DFT results

Crystal; Symmetry; Theory; Remark; ΔHf [eV atom⁻¹]; expt.
yttrium sodium tin sulfide (YNaSn2S4); P2/m; HSE06; -; -1.11; -
magnesium mercury zinc sulfide (Mg3HgZn3S7); R3m; PET-OMat-S (machine-learned potential); -; -0.96; -
Li2CsICl2; I-42m; PET-MAD-S 1.6 (machine-learned potential); -; -1.96; -
TaMo3 intermetallic; Immm; HSE06; -; -0.14; -
Al5Ag intermetallic; Pmma; PET-OMat-S (machine-learned potential); -; 0.02; -
scandium titanium nitride (ScTiN2); P4/mmm; r2SCAN; -; -2.06; -
Sr2Mn2CP2; C2/m; MACE-MPA-0 (machine-learned potential); -; -0.65; -
VRu2Ga intermetallic; P4_2/mmc; BLYP; doubtful: it includes the strain energy of another functional's geometry; -0.29; -
ZrTe (zirconium monotelluride); Fm-3m; SCAN; -; -0.55; -
iron bismuth oxide (FeBiO4); I4_1md; PBEsol; -; -1.11; -
rutile (titanium dioxide); -; r²SCAN+rVV10; doubtful: it includes the strain energy of another functional's geometry; -3.39; formation enthalpy = -944 kJ/mol (rutile, 298 K)
ZrTiPd2Cu2Al2; P-4m2; HSE06; doubtful: it includes the strain energy of another functional's geometry; -0.66; -
indium gallium aluminum phosphide (In2Ga2Al3P7); R3m; PBEsol; -; -0.39; -
Ti6VCrMn8; I4/mmm; PBEsol; -; -0.27; -
titanium tin platinum selenide (TiSnPtSe6); P3m1; vdW-DF3-opt1; doubtful: it includes the strain energy of another functional's geometry; -0.60; -
L12 AuCu3; Pm-3m; PBEsol; -; -0.04; formation enthalpy = -29 kJ/mol (320 K)
Mg6SnSiNF; F-43m; LDA; doubtful: it includes the strain energy of another functional's geometry; -0.80; -
MnCoCl3I; P1; PET-OMat-S (machine-learned potential); not the ground state; -0.85; -
HgZn7S6Se2; P3m1; SCAN; -; -0.82; -
rhodium silver fluoride (RhAgF6); R-3; TM; doubtful: it includes the strain energy of another functional's geometry; -1.43; -
ZrPt6Al intermetallic; P4/mmm; MACE-MPA-0 (machine-learned potential); -; -0.88; -
La6GeSb2; Amm2; r2SCAN; -; -0.93; -
Mg2Cu intermetallic; P4/mmm; PET-OMat-S (machine-learned potential); -; 0.02; Mg2Cu (Fddd): formation enthalpy = -29.41 kJ/mol (calorimetry)
In2GeSTe2; P3m1; PET-MAD-S 1.6 (machine-learned potential); -; -0.31; -
Hf3Zr3RuBi2 intermetallic; P-62m; r2SCAN; -; -0.43; -
AgInZnGeTe4; I-4; BEEF-vdW; doubtful: it includes the strain energy of another functional's geometry; -0.19; -
Rh5Ni3; I-4m2; MACE-MPA-0 (machine-learned potential); -; 0.04; -
SnIn2Se2Te2; I-4m2; OFR2; doubtful: it includes the strain energy of another functional's geometry; -0.31; -
Fe3Co2PtNi6 intermetallic; Pm; PET-OMat-S (machine-learned potential); -; -0.06; -
Cu2InBTe4; I-4; LDA; doubtful: it includes the strain energy of another functional's geometry; 0.01; -
InAl4PAs4; R3m; MACE-MPA-0 (machine-learned potential); -; -0.43; -
Pt3AuSn8 intermetallic; R-3; r2SCAN; -; -0.29; -